Calculated properties

orthorhombic La2CuSn6 [Amm2], +3% biaxial strain in the (001) plane by r²SCAN → computed E_gap 0.00 eV
HgCdSeTe [Fmm2] by DFT-LDA (remark: doubtful: it includes the strain energy of another functional's geometry) → ΔEf -0.26 eV/atom
SnPtO4 [P2/m] by r²SCAN → mh* (harmonic average over directions) 1.639 m_e, arithmetic mean of the Voigt and Reuss shear moduli 93.71 GPa, Young's modulus (Voigt–Reuss–Hill average) 244.8 GPa, isotropic Poisson ratio (VRH) 0.306, polycrystalline longitudinal elastic wave velocity vl 6.088 km/s
tetragonal Cu2YMnSe4 [I-42m] by MACE-MPA-0 (machine-learned potential) → lowest optical phonon frequency at Γ (imaginary shown as negative) 38.35 cm⁻¹
cubic MgLa3Fe [Pm-3m] by r²SCAN → ΔEf 0.09 eV/atom
tetragonal PI5 [P4/nmm] by rev-vdW-DF2 (remark: doubtful) → DOS within ~0.4 eV of EF 0.766 states/eV per atom
tetragonal Na4UO5 [I4/m], +0.75% uniaxial strain along [001] by r²SCAN → a 7.467 Å, c lattice constant 4.667 Å, ρ 5.233 g/cm3, average distance from each atom to its closest neighbor 2.176 Å, minimum distance from O to its nearest neighbors 2.020 Å, maximum distance from O to its first-shell neighbors 2.378 Å [lab value: unstrained Na4UO5 (I4/m): a = 7.557, c = 4.641 Å]
monoclinic HfZr2Pd4As4 [Pm] by r²SCAN → a 6.632 Å, cell parameter along the b axis 3.914 Å, c lattice constant 7.693 Å, ρ 9.033 g/cm3, average distance from each atom to its closest neighbor 2.565 Å, conventional-cell β 90.34 °
trigonal NaMgBiI6 [P312] by SevenNet-l3i5+D3(BJ) (machine-learned potential) → ΔEf -1.11 eV/atom
K2NiF4-type Rb2NiF4, spins up-up-down by HSE → magnetic moment 0.10 μB per atom
Ni3Sb [P63/mmc] by MS1 → volume per atom 12.4 Å³/atom [lab value: Ni3Sb (Pmmn): volume = 13.02 Å³/atom (diffraction)]
rhombohedral Ag2Cu2Zn [R-3m] by optB88-vdW (remark: doubtful: it includes the strain energy of another functional's geometry) → ΔEf 0.06 eV/atom
NiAuCuIn [P42/mmc] by HSE (remark: doubtful: it includes the strain energy of another functional's geometry) → ΔE relative to the F-43m configuration -2.164 meV/atom
RuO4 [C2/c], -3% biaxial strain in the (100) plane, other dimensions held by rev-vdW-DF2 → computed direct band gap 2.324 eV
rhombohedral Co3Ni3In2 [R3m] by GGA-PBEsol → DOS within ~0.2 eV of EF 1.490 states/eV per atom, spin polarisation of the electronic states near the Fermi level -67.77 %, highest spin magnetic moment among all atomic sites 1.716 μB
α-Cr by GGA-PBEsol → volume per atom 11.1 Å³/atom [lab value: volume = 11.99 Å³/atom (diffraction)]
orthorhombic Pb2Sn2Se3Te [Amm2] by HISS+SOC → computed E_gap 0.40 eV
orthorhombic Cu2InNiF8 [Cmmm] by rev-vdW-DF2 → ΔEf -1.87 eV/atom
tetragonal Ni2InSn3 [P-4m2] by HSE (remark: doubtful: it includes the strain energy of another functional's geometry) → ΔE relative to the Pn-3m configuration 0.979 meV/atom
Al2GaP2As [I4mm] by rMS-RPBEl → DOS within ~0.2 eV of EF 0.396 states/eV per atom
cubic Laves phase YCo2, -1.6% biaxial strain in the (111) plane by GGA-PBEsol → DOS within ~0.2 eV of EF 1.329 states/eV per atom, spin polarisation of the electronic states near the Fermi level -34.69 %, highest spin magnetic moment among all atomic sites 0.914 μB, strain energy Es 4.178 meV/atom, average of the two in-plane principal stresses (tension taken as positive) -2.659 GPa
VSe [P63/mmc], +2% biaxial strain in the (0001) plane by r²SCAN (remark: not the ground state) → magnetic moment 1.49 μB per atom
Pb3Sc2O6 [I4/mmm] by r²SCAN → volume per atom 15.5 Å³/atom
cubic LuFe2 [Fd-3m] by r2SCAN+rVV10 → computed E_gap 0.00 eV